{"compound": "BaPbBO3Br", "space_group": "P3, trigonal", "method": "DFT-LDA", "formation energy from the elements [eV atom⁻¹]": -2.4}
{"compound": "Ta8AlGaGe2", "space_group": "P422, tetragonal", "system": "(001) biaxial strain, ε = -2.4%", "method": "r2SCAN meta-GGA", "atomic volume [Å3/atom]": 16}
{"compound": "CsBaBr3", "space_group": "R-3c", "method": "r2SCAN meta-GGA", "remark": "doubtful", "directionally averaged hole effective mass (harmonic mean) [m_0]": 1.462}
{"compound": "TlNbOBr4", "space_group": "C2", "method": "RS-DDH", "calculated minimum direct energy gap [eV]": 2.471}
{"compound": "Mg6ZrS8", "space_group": "Fm-3m, cubic", "method": "DFT (PBEsol)", "directionally averaged hole effective mass (harmonic mean) [m_0]": 0.579, "Hill-averaged shear modulus GH [GPa]": 44.42, "isotropic Young's modulus in the Voigt–Reuss–Hill (VRH) scheme [GPa]": 109.2, "c11 [GPa]": 126.8, "c12 [GPa]": 37.24}
{"compound": "SnPbSi2O8", "space_group": "Cmm2", "method": "PET-MAD-S 1.6 (machine-learned potential)", "minimum optical phonon frequency ω_min at the Γ point (imaginary modes negative) [cm^-1]": 120.0, "mean phonon thermal conductivity κph at a temperature of 300 K [W/mK]": 7.471, "mean κ_lat of the monoisotopic crystal at room temperature [W/mK]": 7.527}
{"compound": "Al2PbBr6", "space_group": "R3, rhombohedral", "method": "vdW-DF2", "atomic volume [Å3/atom]": 36}
{"compound": "V2Al", "space_group": "Cmcm, orthorhombic", "system": "P = 9 GPa", "method": "DFT (PBEsol)", "D(E) averaged from about 0.2 eV below to about 0.2 eV above EF [states/eV per atom]": 0.867}
{"compound": "Sc2PBi", "space_group": "P63/mmc", "system": "at 0.5 GPa", "method": "r2SCAN meta-GGA", "atomic volume [Å3/atom]": 22}
{"compound": "BaAg3Pb", "space_group": "Fmm2", "method": "r2SCAN meta-GGA", "D(E) averaged from about 0.4 eV below to about 0.4 eV above EF [states/eV per atom]": 0.436, "maximum zone-centre phonon frequency ω_max of the modelled cell [cm^-1]": 137.1}
{"compound": "NaGaGeSe4", "space_group": "I-4, tetragonal", "method": "DFT-LDA", "electron effective mass [m_0]": 0.27}
{"compound": "ordered In0.8Ga0.2As", "space_group": "Imm2, orthorhombic", "method": "SevenNet-l3i5 (machine-learned potential)", "B0 [GPa]": 51}
{"compound": "BaBiO2Br", "space_group": "I4mm, tetragonal", "system": "same cell size and shape as BaBiO2I", "method": "HSE06 hybrid DFT", "calculated minimum direct energy gap [eV]": 3.432}
{"compound": "ordered Ta5Mo0.5W0.5", "space_group": "C2/m, monoclinic", "method": "HSE06 hybrid DFT", "D(E) averaged from about 0.4 eV below to about 0.4 eV above EF [states/eV per atom]": 0.905}
{"compound": "SrO", "space_group": "P63/mmc, hexagonal", "method": "DFT-LDA", "atomic volume [Å3/atom]": 16, "experiment": "SrO (Fm-3m): volume 14.99 Å³/atom (diffraction)"}
{"compound": "Sn3Pt2S8Se2", "space_group": "P3m1, trigonal", "system": "uniaxially strained by -0.5% along [11-20]", "method": "r²SCAN+D3(BJ)", "minimum optical phonon frequency ω_min at the Γ point (imaginary modes negative) [cm^-1]": 14.17}